Computed values

TlTaS3 (space group Pnma) / revPBE (remark: it relaxed far from the starting structure) / cell length a: 10.867 angstrom / cell length b: 3.552 angstrom / cell length c: 16.388 angstrom; vs experiment: a = 9.228, b = 3.503, c = 14.209 Å (diffraction, on the paper's own axes)
A15 V3Ge / r²SCAN+D4 / cell length a: 4.725 angstrom; vs experiment: a = 4.76 Å (diffraction)
iridarsenite (IrAs2) (space group P21/c) / BLYP / calculated energy band gap: 0.6 eV; vs experiment: optical gap = 1.0 eV (298 K, approximate)
alpha-V2O5 / HSEsol / calculated energy band gap: 3.6 eV; vs experiment: band gap = 2.06 eV (powder, diffuse reflectance)
cubic TiBr4 / PBE / cell volume per atom: 49 Å³ per atom; vs experiment: volume = 35.67 Å³/atom (diffraction)
CaO, on the r2SCAN structure / G₀W₀@PBE / calculated lowest direct bandgap: 6.64 eV; vs experiment: smallest direct gap = 6.88 eV (NaCl structure, 2 K, at X)
MnP-type IrSi (space group Pnma) / vdW-DF3-opt2 / cell volume per atom: 14 Å³ per atom; vs experiment: volume = 13.99 Å³/atom (diffraction)
orthorhombic Sb2S3, on the r2SCAN+rVV10 structure / PBEsol (remark: on the structure from r²SCAN+rVV10) / electronic dielectric constant: 12.8; vs experiment: electronic permittivity = 7.2 (orthorhombic, in the basal plane)
NaB15 (space group Imma) / r²SCANh / ΔEf: -0.1 eV atom⁻¹
CuSe3Br (space group Pmna) / RPBE (remark: it relaxed far from the starting structure) / cell volume per atom: 32 Å³ per atom; vs experiment: volume = 24.80 Å³/atom (diffraction)
CuMnO2 (space group C2/m) / BEEF-vdW / cell volume per atom: 12 Å³ per atom; vs experiment: volume = 11.38 Å³/atom (diffraction)
PdPb2 (space group I4/mcm) / r²SCAN+rVV10 / cell volume per atom: 23 Å³ per atom; vs experiment: volume = 22.95 Å³/atom (diffraction)
vulcanite CuTe (space group Pmmn) / r²SCAN+D3 / sound velocity, longitudinal: 2.79 km/s / speed of sound (shear): 1.58 km/s / ΘD: 181 K
Cs2HgCl4 (space group Pnma) / SCAN / cell volume per atom: 36 Å³ per atom; vs experiment: volume = 35.14 Å³/atom (diffraction)
HfAg (space group P4/nmm) / r2SCAN / ΔEf: -0.1 eV atom⁻¹
half-Heusler HoNiSb / PBE0 (remark: 4f levels left out) / calculated lowest direct bandgap: 2.10 eV
K3Cr2P3S12 (space group P21/c) / vdW-DF-cx (remark: it relaxed far from the starting structure; in its own antiferromagnetic order) / net magnetization: 0.0 Bohr magnetons per atom
bismuthinite (Bi2S3) / B3LYP / electronic dielectric constant: 8.19; vs experiment: electronic permittivity = 10.9 (orthorhombic)
GdPd (space group Cmcm) / optB88-vdW / cell length a: 3.786 angstrom / cell length b: 10.722 angstrom / cell length c: 4.532 angstrom; vs experiment: a = 3.736, b = 10.55, c = 4.548 Å (diffraction, on the paper's own axes)
cubic BaTiO3 (space group Pm-3m) / LDA / ΔEf: -3.5 eV atom⁻¹; vs experiment: BaTiO3 (P4mm): formation enthalpy = -1660 kJ/mol (298 K, Barin's thermochemical tables)
β-NiGa / PBE+D3 / cell length a: 2.882 angstrom; vs experiment: a = 2.879 Å (β, CsCl type)
infinite-layer LaNiO2 / PBE / compression modulus: 147 GPa
Cr3Si (space group Pm-3n) / HSEsol (remark: in the listed cell's axes, as a mean over any domains of the calculated R-3c structure) / elastic constant C11: 191 GPa / elastic constant C12: 60.8 GPa / elastic constant C13: 60.8 GPa / elastic constant C33: 191 GPa / elastic constant C44: 89.9 GPa / elastic constant C66: 89.9 GPa; vs experiment: C11 = 415.5 GPa (single crystal, ultrasonic wave speeds), C12 = 98.7 GPa, C44 = 129 GPa
CuCd(SeO3)2 (space group P21/c) / revTPSS / ΔEf: -0.8 eV atom⁻¹
zircon-type HoVO4 / PBE0 / cell volume per atom: 13 Å³ per atom; vs experiment: volume = 12.98 Å³/atom (diffraction)
rock-salt RbF (space group Fm-3m) / r²SCAN+D3 (remark: of the electrons alone, at long wavelengths) / index of refraction (n): 1.43 / birefringence: 0.000; vs experiment: refractive index = 1.396 (cubic, at 589 nm)
gamma-CuI / HSE06 / ΘD: 176 K; vs experiment: Debye temperature = 181 K (zincblende)
Tl3AsS4 (space group Pnma) / r²SCAN+D3 (remark: D3 may have made this false) / cell volume per atom: 29 Å³ per atom; vs experiment: volume = 27.39 Å³/atom (diffraction)
CuAl2O4 (space group Fd-3m) / vdW-DF2 / cell volume per atom: 10 Å³ per atom; vs experiment: volume = 9.33 Å³/atom (diffraction)
CaGeO3 perovskite (space group Pnma) / r2SCAN / cell length a: 5.293 angstrom / cell length b: 7.455 angstrom / cell length c: 5.266 angstrom; vs experiment: a = 5.269, b = 7.445, c = 5.261 Å (diffraction, on the paper's own axes)
reedmergnerite (NaSi3BO8) / revTPSS / modulus of elasticity in shear (isotropic): 45.6 GPa / Young's modulus (isotropic average): 111 GPa / polycrystalline Poisson's ratio ν: 0.218 / elastic constant C11: 208 GPa / elastic constant C12: 8.3 GPa / elastic constant C13: 45.1 GPa
ZnAl2O4 spinel / revPBE / cell volume per atom: 10 Å³ per atom; vs experiment: volume = 9.46 Å³/atom (diffraction)